DFT results

[RPBE] ordered MoSe0.25S1.25Te0.5, free-standing 2D crystal: calculated band gap Eg = 1.37 eV
[PBE0@PBE] Cd2SSe (P3m1), (11-20) surface, 8.4 Å film: calculated band gap Eg = 3.29 eV
[PBEsol] CdSbS2Br (#12), (010) slab, 3.9 Å thick film: calculated band gap Eg = 2.40 eV
[rev-vdW-DF2] germanous oxide (GeO) (#129), free-standing 2D crystal, number of layers: 1: calculated band gap Eg = 2.19 eV
[PBE] LaYO3 (P3m1), (11-20) surface, 3.8 Å film: calculated band gap Eg = 2.87 eV
[PBE0@PBE] rock-salt BaSe (Fm-3m), (001) surface, 13.3 Å film: calculated band gap Eg = 3.52 eV; vs measured: bulk BaSe (Fm-3m): band gap 3.7 eV
[HSE06] thortveitite-type indium digermanate (#12), (110) slab, 16.0 Å thick film: calculated band gap Eg = 3.13 eV; vs measured: bulk In2Ge2O7 (C2/m): band gap 4.43 eV
[LDA] MgAg2SiTe4 (#5): calculated band gap Eg = 0.83 eV
[HSE06@PBE] TlBiSeTe (#160): calculated band gap Eg = 0.43 eV
[HSE06] ordered InTe0.5Se0.375S0.125, free-standing 2D crystal: calculated band gap Eg = 1.85 eV
[r2SCAN] ordered Cs0.25K0.75 (#225): calculated band gap Eg = 0.00 eV
[r2SCAN] ZnAlGaSe4 (I-4): calculated band gap Eg = 2.55 eV
[HSE06] diantimony tritelluride (Sb2Te3) (#166), free-standing 2D crystal, 2 ML: calculated band gap Eg = 0.59 eV; vs measured: bulk Sb2Te3 (R-3m): band gap 0.3 eV (300 K)
[HSE06] tetragonal magnesium dihydride: calculated band gap Eg = 4.76 eV
[LDA] rhombohedral indium(II) selenide, free-standing 2D crystal, number of layers: 1: calculated band gap Eg = 1.46 eV; vs measured: InSe (gamma, layered, R3m): optical gap 1.69 eV (few layers, 3 layers, 300 K, photoluminescence)
[HSE06@PBE] phenacite-type trigermanium tetranitride, (0001) slab, 7.7 Å thick film: calculated band gap Eg = 2.05 eV
[HSE06] InGaSe2, sheet: calculated band gap Eg = 2.60 eV
[SCAN] W2MoReS8 (#25): calculated band gap Eg = 0.00 eV
[PBEsol] MgZn2O3 (#36), (100) slab, 4.9 Å thick film: calculated band gap Eg = 2.24 eV; vs measured: MgZn2O3 (alloy, P63mc): band gap 3.99 eV (film, optical transmission)
[PBE] Y2SSe2 (#187): calculated band gap Eg = 0.91 eV
[PBE] CdAs (#61), (001) slab, 12.3 Å thick film: calculated band gap Eg = 0.38 eV
[PBE] elemental potassium (K), (001)-cut slab, roughly 8 Å in thickness, outermost K sites occupied by Pb: calculated band gap Eg = 0.00 eV
[B3LYP] Hf2O2STe (P21): calculated band gap Eg = 3.16 eV
[HSE06@PBE] orthorhombic magnesium silicon nitride, (010) slab, 16.2 Å thick film (remark: doubtful: the k-points may have missed a band edge, or a crossing of bands): calculated band gap Eg = 4.36 eV; vs measured: bulk MgSiN2 (wurtzite-type superstructure, orthorhombic, Pna21): band gap 5.6 eV (powder, X-ray absorption and emission spectroscopy)
[HSE06@PBE] zinc blende Si0.5Ge0.5 (#216), (110) slab, 7.9 Å slab, dangling bonds saturated with H: calculated band gap Eg = 1.87 eV; vs measured: Si0.5Ge0.5 (alloy, amorphous): optical gap 1.45 eV (film, hydrogenated a-Si,Ge:H, about 50 at.% Ge, glow discharge, Tauc plot)
[r2SCAN] TiNbRu4Al2 (#166), (10-10) slab, 3.7 Å thick film: calculated band gap Eg = 0.00 eV
[PBEsol] GeSiC (Imm2), (010) surface, 5.1 Å film: calculated band gap Eg = 0.00 eV
[r2SCAN0] Sc2InN3 (#139): calculated band gap Eg = 2.66 eV
[PBE] CsMgBr3 (P63/mmc): calculated band gap Eg = 4.08 eV
[HSE06@PBE] Sb2Se3, sheet: calculated band gap Eg = 1.29 eV
[PBEsol] sodium yttrium tetrafluoride (NaYF4), (11-20)-cut slab, ≈8-Å-thick layer, film plane {110} in the underlying cubic frame: calculated band gap Eg = 6.16 eV
[PBE] Mo3SeS5, free-standing 2D crystal: calculated band gap Eg = 1.77 eV